Calculated properties

crystal, symmetry, case, theory, remark, result, lab value
ZrPd14In, "P4/mmm, tetragonal", "neutral vacant Pd site (site 2 of 5), 32-atom cell", r2SCAN, -, "near-Fermi-level density of states (DOS, window half-width ≈ 0.4 eV) 0.964 states/eV per atom", -
Ni2In3, "P-3m1, trigonal", "Au-for-Ni substitution, 1 in 12", HSE06, -, "near-Fermi-level density of states (DOS, window half-width ≈ 0.4 eV) 0.257 states/eV per atom", -
δ′-Ti2N, "I41/amd, tetragonal", "Si-for-Ti substitution, 5% Si", LDA, -, "near-Fermi-level density of states (DOS, window half-width ≈ 0.4 eV) 0.503 states/eV per atom", -
In2Al2BAs5, "Cm, monoclinic", -, r2SCAN, -, CBM effective mass 0.33 m₀, -
RhPtNi2, I-4m2, -, optB88-vdW, doubtful: it includes the strain energy of another functional's geometry, E_f -0.01 eV atom⁻¹, -
K2YSbS4, "P2/m, monoclinic", "neutral vacant K site (site 1 of 2), 32-atom cell, from the pure elements", PBEsol, -, E_form 2.59 eV, -
CaNiAsN, "P4/nmm, tetragonal", "Ba-for-Ca substitution, 1 in 8", r2SCAN+SOC, -, energy of substitution 0.95 eV, -
(001) V4Al5 surface, "I4/mmm, tetragonal", 7.1 Å film, HSE06, doubtful: it includes the strain energy of another functional's geometry, surface formation energy 1.82 J/m², -
W2SnS5Te, Cm, "sheet, 1 layer", rVV10, -, E_f -0.36 eV atom⁻¹, -
Mg2SiO4, Fddd, "(001) surface, 8.1 Å film", HSE06, -, E_vac − E_VBM 7.85 eV, -
(110) VNi2Zn surface, "P4/mmm, tetragonal", 5.4 Å film, HISS, -, workfunction 4.34 eV, -
Al4N2PAs, "P3m1, trigonal", -, r2SCAN, -, E_f -0.75 eV atom⁻¹, -
Ge7C, "P-43m, cubic", -, PBEsol, -, V/N 19.8 Å³/atom, -
Pd2Te, -, "thin film exposing the (001) face, about 12 Å thick", r2SCAN, -, workfunction 4.40 eV, -
Ta8VCrC8, "P4/m, tetragonal", -, r2SCAN, -, E_f -0.66 eV atom⁻¹, -
NiCu3Al2, "P3m1, trigonal", "Pt-for-Ni substitution (next to 6 Cu and 6 Ni), 25% Pt", HSE06, doubtful, largest single-site spin moment (m_max) 1.185 Bohr magnetons, -
(010) Sc4CN surface, "C2/m, monoclinic", 4.9 Å film, HSE06, -, calculated energy gap 0.00 eV, -
(100) InGaAs2 surface, "P-4m2, tetragonal", 14.5 Å film, HSE06, -, E_vac − E_VBM 5.18 eV, -
HfZr2Se2Te4, Cm, "sheet, 1 layer", r2SCAN+D3(BJ), -, average nearest-neighbor distance 2.769 angstrom; thickness t measured between outermost atomic centres 3.627 angstrom; cell length a 3.927 angstrom; unit-cell parameter b 20.38 angstrom, -
Pd8GaTe2, P-1, "(010) surface, 12.0 Å film", r2SCAN+SOC, doubtful: it includes the strain energy of another functional's geometry, surface formation energy 0.94 J/m², -
(110) Sr2SnS3 surface, "C2/c, monoclinic", 10.8 Å film, r2SCAN, -, E_vac − E_VBM 4.13 eV, -
Zr3PdPt3As4, "Cm, monoclinic", -, HISS, -, calculated energy gap 1.35 eV, -
BaZn2Al5, Immm, "(100) surface, 8.5 Å film", HSE06, -, calculated energy gap 0.00 eV, -
Ba2LuBiO6, Fm-3m, -, r2SCAN, -, cell length a 8.532 angstrom, -
BaSb2B2O7, R32, "Hf substituting for Sb, 1 in 8", PBEsol, -, energy of substitution -2.62 eV, -
Fe2CoGe, F-43m, "(110) surface, 8.0 Å film", HSE06, doubtful: it includes the strain energy of another functional's geometry, surface formation energy 1.16 J/m², -
TaMo7N8, "Cm, monoclinic", -, HSE06, -, "near-Fermi-level density of states (DOS, window half-width ≈ 0.4 eV) 0.262 states/eV per atom", -
Mg4SnSiO8, "C2/m, monoclinic", "neutral antisite Sn on the Mg sublattice (4-fold site), 28-atom cell", HLE17, -, calculated largest gap near EF 2.241 eV; calculated E_LUMO − E_HOMO 2.241 eV, -
CaGa2AsPO7, "R3, rhombohedral", -, MACE-MPA-0 (machine-learned potential), -, V/N 15.7 Å³/atom, -
Sc2PdZn6, "C2/m, monoclinic", -, SevenNet-0 (machine-learned potential), doubtful: it relaxed to a cell whose proportions differ from the given one's by over 8%, B0 82 GPa, -
GaS, "R-3m, rhombohedral", "Ru-for-Ga substitution, 1 in 14", TASK, "doubtful: the run may have ended in a false, metastable or unconverged electronic or spin state", calculated largest gap near EF 0.810 eV; calculated E_LUMO − E_HOMO 0.000 eV, "GaS (3-layer polytype, R-3m): band gap = 2.55 eV (film, room-temperature photoluminescence)"
(100) Rb3Mn2Br7 surface, "I4/mmm, tetragonal", 7.9 Å film, PBEsol, not the ground state, largest single-site spin moment (m_max) 4.475 Bohr magnetons, -